## AlPO4 (space group I-4)
r2SCAN results
average volume per atom: 15.4 A^3/atom
measured: volume 12.94 Å³/atom (diffraction)

## tetragonal Mo5Si3 (space group I4/mcm)
r2SCAN results
ωp (E ∥ a): 3.5 eV
plasma energy along the c axis: 3.2 eV

## In2AsP (space group I-42d)
r2SCAN and r2SCAN+rVV10 results
εs: 13.9

## HfEuS3 (space group Pnma), temp. 300 K
r2SCAN results
κL: 2.4 W/m-K
lattice thermal conductivity κ_pure of isotopically pure material: 2.4 W/m-K
κph with boundary scattering for 100 nm grains: 1.8 W/m-K
phonon thermal diffusivity: 1.4 mm²/s
constant-volume heat capacity: 1.70 MJ/(m³ K)
specific-heat-weighted anharmonic phonon linewidth in percent of frequency: 2.4